First-principles data

CaMgSi (calcium magnesium silicide), (112̄0)-oriented film, approximately 9 Å thick, indexed in the ordered unit cell, with Cd on the outermost Mg sites by DFT-PBE -> workfunction 3.98 eV
Ru2CoNiAl4 (R-3m), neutral Al vacancy (8-fold site), 32-atom cell, from the pure elements by MACE-MPA-0 (machine-learned potential) -> defect formation energy 3.22 eV
WC-type vanadium mononitride(112̄0) slab, film thickness 9.5 Å by DFT-PBEsol -> electronic density of states near the Fermi level (within about 0.2 eV) 0.535 states/eV per atom
Sn3GeSi8 (P1) by DFT-PBEsol (remark: doubtful: the gap is so narrow that the bands may be inverted) -> hole effective mass (harmonic mean over directions) 0.148 mₑ
CoCu2 (C2/m) by PET-OMat-S (machine-learned potential) -> polycrystalline shear modulus in the Voigt-Reuss-Hill approximation 62.09 GPa, Hill-averaged Young's modulus 164.5 GPa, Voigt-Reuss-Hill Poisson ratio ν_VRH 0.325, polycrystalline longitudinal elastic wave velocity v_l 5.167 km s⁻¹, transverse acoustic velocity v_T in polycrystalline form 2.632 km s⁻¹, elastic Debye temperature θ_D 389.1 K
SbGaSe2S (Pm) by PBE+D3(BJ) -> mass density 5.184 g/cc, average nearest-neighbor distance 2.500 Å, unit cell dimension a 6.521 Å, lattice parameter b 3.775 Å, c 10.23 Å, β (conventional cell) 104.0 °
FePdPb4 (I422) by PET-OMat-S (machine-learned potential) -> ΔH_f 0.09 eV atom⁻¹
rock salt cesium bromide (#225), neutral vacant bromine site, 32-atom supercell, Br-rich conditions by SevenNet-l3i5+D3(BJ) (machine-learned potential) -> defect formation energy 2.31 eV
tetragonal Au₂Ti (#139) by PET-OMat-S (machine-learned potential) -> atomic volume 17.1 Å3/atom; vs experiment: volume 16.74 Å³/atom (diffraction)
rhombohedral Zn₂PI (#160), 2D sheet, 4L by PBE+D3(BJ) -> effective mass of electrons 0.17 mₑ
WSeTe (P-3m1), sheet, 1 layer by DFT-PBE (remark: doubtful) -> electron affinity χ 3.14 eV
monoclinic ordered In₀.₄Al₀.₆As (#8), neutral vacant indium site, calculated in a cell of 30 atoms by DFT-PBEsol (remark: doubtful) -> net spin magnetisation per cell 0.435 μB, maximum site-projected spin moment 0.058 μB
HgGeSb2 (R3m), (11-20) surface, 9.0 Å film by DFT-r2SCAN -> calculated energy band gap 0.00 eV
CdI2-type magnesium iodide, 2D sheet, 1-layer by GLLB-SC -> calculated E_g^dir 6.700 eV
trigonal CaSr₂F₆ (#164) by DFT (LDA) -> unit cell dimension a 3.941 Å, c 9.621 Å
monoclinic TaLaBa₂O₆(010) slab (#12), film thickness 9.2 Å by DFT-PBEsol -> electron affinity χ 2.42 eV